Simulation summary

| crystal | space group | case | functional | remark | result | measured |
|---|---|---|---|---|---|---|
| hexagonal AlP | P6_3/mmc | at p = 2 GPa | PBE | doubtful | density of states within about 0.2 eV of the Fermi level 0.073 states/eV per atom | - |
| tetragonal NaSi5 | P-42_1m | - | PBEsol+D3(BJ) | doubtful: the k-mesh, or the interpolation on it, may be too coarse | density of states within about 0.4 eV of the Fermi level 0.235 states/eV per atom | - |
| hexagonal Pt6TiSi2 | P-6 | at p = 9 GPa | MACE-MPA-0 (machine-learned potential) | - | volume 14.6 Å³ per atom | - |
| tetragonal TaN | I4_1md | -1% (110) biaxial strain | PBE | - | volume 10.8 Å³ per atom | unstrained TaN (P6/mmm): volume 11.31 Å³/atom (diffraction) |